Simulation summary

Mn substituting for Cu in Pt2CuAl in P4/mmm (1 in 8) was studied in r²SCAN, where its density of states N(E) averaged over approximately E_F ± 0.4 eV equals 0.226 states/eV per atom, its spin polarization near E_F equals -10.10 %, its total magnetization of the cell equals 4.146 μB and its maximum site-projected spin moment equals 3.899 μB. Within HSE, Mo2CoRh5 in Amm2 is found to have a computed band gap of 0.0 eV. Within GGA-PBEsol, an Yb(i)⁰ center in cubic BiPdYb in F-43m, cubic (24-atom supercell, elemental reference states) is found to have an E_form of -0.8 eV. Within OFR2, trigonal VSiGe in P3212, trigonal is found to have a density of states N(E) averaged over approximately E_F ± 0.4 eV of 0.481 states/eV per atom. monoclinic WNbS3Se in Pm, monoclinic was studied in rVV10, where its average volume per atom equals 20 Å³ per atom. A V(Ga)⁰ center (site 1 of 3) in monoclinic ordered Ga0.5Al0.5As in Pm, monoclinic (48-atom supercell, elemental reference states) was studied in LDA (remark: doubtful: it includes the strain energy of another functional's geometry), where its E_form equals 3.8 eV. Within GGA-PBEsol, the (110) tetragonal NiRuY2 surface in P4/mmm, tetragonal (slab thickness = 7.1 Å) is found to have a work function of 3.7 eV. Within r²SCAN, the (010) surface of CaY2Te3 in Immm (6.1 Å film) is found to have a surface energy γ of 0.4 J m⁻². cubic BeMg3C2 in Pn-3m, cubic was studied in SG4 (remark: doubtful), where its average ε_∞ equals 9.050 and its directionally averaged long-wavelength refractive index equals 3.008. Within mTASK, Ga substituting for In in Sc3Ru2In3 in P-62m (1 in 9) is found to have a density of states N(E) averaged over approximately E_F ± 0.4 eV of 0.571 states/eV per atom. the (0001) trigonal PdRh2Mg6 surface in P-3m1, trigonal (slab thickness = 16.9 Å) was studied in WC, where its density of states N(E) averaged over approximately E_F ± 0.2 eV equals 0.323 states/eV per atom. Within SCAN+rVV10, an Al(Pt) center (11-fold site) in trigonal diplatinum silicide in P31m, trigonal (1 in every 18 substituted) (remark: doubtful: it includes the strain energy of another functional's geometry) is found to have a substitutional energy of -0.2 eV. Within GGA-PBEsol, the (11-20) surface of Y2AsSb in P63/mmc (8.3 Å film) is found to have a surface energy γ of 1.2 J m⁻². A V(O)⁰ center (6-fold site) in tetragonal TiMgLi2O4 in I-4m2, tetragonal (supercell size: 40 atoms) was studied in r²SCAN, where its avg. 1NN radial relaxation around the defect (+ outward, − inward) equals 0.124 Å and its maximum change in position of a host atom equals 0.250 Å. Cu substituting for Ag in TaCo4Ag in F-43m (1 in 4) was studied in GGA-PBEsol, where its lattice parameter a equals 6.602 Å, its mean dopant–neighbour distance over the 16 closest atoms equals 2.732 Å and its relative change in volume per atom equals -1.238 %. A Co(Mg) center (6-fold site) in orthorhombic dimagnesium silicate in Cmc21, orthorhombic (x_Co = 12.5%) was studied in SOGGA11, where its total magnetization of the cell equals 3 μB and its maximum site-projected spin moment equals 2.551 μB. orthorhombic ordered Mg0.8Hg0.2Se0.2Te0.8 in Imm2, orthorhombic was studied in LAK, where its computed band gap equals 2.0 eV. tetragonal Cu2NiPt in I4/mmm, tetragonal was studied in PBEsol+DMFT, where its largest long-lived d-shell local moment in the paramagnetic state equals 0.393 μB and its maximum short-time (τ = 0) d-shell moment equals 1.018 μB. Ti2Ni2InSb in I-42d was studied in HSE, where its harmonic average of the effective mass of holes over crystal directions equals 0.793 mₑ. tetragonal cobalt distannide in I4/mcm, tetragonal was studied in LDA, where its density of states N(E) averaged over approximately E_F ± 0.4 eV equals 0.579 states/eV per atom. Within r2SCANh, a Sb(Cd) center in tetragonal cadmium thiochromite in I41/amd, tetragonal (1 in every 4 substituted) is found to have a computed largest gap near E_F of 0.512 eV, a computed highest occupied to lowest unoccupied eigenvalue gap of 0.000 eV, a total magnetization of the cell of 25 μB and a maximum site-projected spin moment of 3.251 μB. As measured, undoped CdCr2S4 (spinel, Fd-3m) has an optical gap of 1.57 eV (absorption edge). Within GGA-PBEsol, orthorhombic NiZr3O in Cmcm, orthorhombic is found to have a density of states N(E) averaged over approximately E_F ± 0.4 eV of 0.688 states/eV per atom. CuPdBiSe3 in P212121 was studied in r²SCAN, where its lattice parameter a equals 5.117 Å, its lattice parameter b equals 8.052 Å, its c-axis length equals 13.46 Å, its crystal density equals 7.377 g/cm3, its mean nearest-neighbour distance equals 2.461 Å and its separation of the closest pair of atoms equals 2.374 Å. In experiments on it, a = 5.005, b = 7.992, c = 13.597 Å (diffraction, on the paper's own axes). An ultrathin sheet of orthorhombic MoSeTe in Imm2, orthorhombic (1-layer-thick film) was studied in r2SCAN+rVV10+SOC, where its ionization energy equals 5.1 eV. Within HSE, the (100) monoclinic Mo3Hf2Si4 surface in P21/c, monoclinic (slab thickness = 12.5 Å) (remark: doubtful: it includes the strain energy of another functional's geometry) is found to have a surface energy γ of 2.1 J m⁻². Within LDA, hexagonal Sc2SbSe in P-6m2, hexagonal is found to have a density of states N(E) averaged over approximately E_F ± 0.4 eV of 0.548 states/eV per atom. A Ba(Sr) center in monoclinic LaCa3Sr2Te6 in C2/m, monoclinic (1 in every 6 substituted) was studied in r²SCAN, where its density of states N(E) averaged over approximately E_F ± 0.4 eV equals 0.301 states/eV per atom. A Zn(Ag) center (site 2 of 4) in triclinic Al7Ag4 in P1, triclinic (1 in every 12 substituted) was studied in mBEEF, where its density of states N(E) averaged over approximately E_F ± 0.4 eV equals 0.286 states/eV per atom. A Sb(Si) center in orthorhombic silicon(IV) sulfide (1 in every 12 substituted) was studied in B3LYP, where its computed largest gap near E_F equals 1.984 eV, its computed highest occupied to lowest unoccupied eigenvalue gap equals 1.558 eV, its total magnetization of the cell equals 1 μB and its maximum site-projected spin moment equals 0.216 μB. An In(Si) center in monoclinic SnCdSiO5 in C2/c, monoclinic (1 in every 4 substituted) was studied in r²SCAN, where its computed largest gap near E_F equals 2.041 eV and its computed highest occupied to lowest unoccupied eigenvalue gap equals 0.325 eV. cubic GaCa3N in Pm-3m, cubic was studied in LDA, where its density of states N(E) averaged over approximately E_F ± 0.4 eV equals 0.718 states/eV per atom. the (110) tetragonal Cu3Ni surface in P4/mmm, tetragonal (slab thickness = 7.1 Å) was studied in r²SCAN, where its computed band gap equals 0.0 eV. Experimentally, bulk Cu0.75Ni0.25 (alloy, Fm-3m) has a band gap of 0 eV (metallic, no gap).